Simulation summary

Compound  Space group  Case  Theory  Remark  Computed band gap [eV]  experiment
scheelite-type yttrium orthovanadate  #88  -3% uniaxial strain along [001]  TM  -  3.04  unstrained YVO4 (I41/amd): optical gap = 4.0 eV (approximate absorption edge)
PbZn3SSe3  P3m1  -  HSE06  -  1.47  -
NaCl-type gallium(II) telluride  -  +1% uniaxial strain along [110], other dimensions held  HSE06  -  0.00  unstrained GaTe (layered, C2/m): band gap = 1.8 eV (0 K)
BaSrCo₄O₈  #147  -  r2SCAN  -  0.00  -
C6Cl4O2  P21/c  +0.75% biaxial strain in the (001) plane  DSH  -  4.40  -
InAl₃BP₅  #8  -  SCAN  -  1.25  -
half-Heusler ZrIrAs  F-43m  -  HSE06  -  1.08  -
chromium gallium carbide MAX phase  #194  -  HSE06  -  0.00  band gap = 0 eV (Cr2AlC type, a metal, no gap)
C₄H₂N₄S₄  #15  at 1.5 GPa  rVV10  -  2.91  -
SmMn₂Sn₂  #139  on the lattice of SmMn2Ge2  HSE06  -  0.00  -
S  C2221  -  PBEsol+D3(BJ)  -  1.59  S (Fddd): band gap = 2.6 eV (300 K)
copper germanium sulfide  #44  -  MS-PBEl  -  0.00  Cu2GeS3 (Cc): band gap = 1.59 eV (exciton photoluminescence)
Ba₂AgCuTe₂F₂  #115  -  HSE06  -  2.43  -
Li₄MnPd₅  #123  -  HSE06  not the ground state  0.00  -
Ni₂CuPb  #225  -  HSE06  -  0.00  -
SrNiCuAu  #6  +1% biaxial strain in the (100) plane, other dimensions held  LDA  -  0.00  -
WSeBr₂I₂  #1  -  LDA  -  0.63  -
Cd₃NbAu₄  #123  on the lattice of Mg3NbAu4  PBEsol  -  0.00  -
Ni₂Cu₂In₅Bi  #156  on the lattice of Ni2Ag2In5Bi  HSE12s+SOC  -  0.00  -
C6H23N3NiO7S  P-1  -  B3LYP  -  4.70  -
Ti7AlN2  Fm-3m  -  LDA (VWN)  -  0.00  -
URhAl  P-62m  +2.25% uniaxial strain along [0001]  HISS  -  0.00  unstrained URhAl (P-62m): band gap = 0 eV (a metal, no gap)
W2Pt4Ni3  C2/m  -2.4% uniaxial strain along [100]  PBEsol  -  0.00  -
ZrAuAg  #107  -  PBEsol  -  0.00  -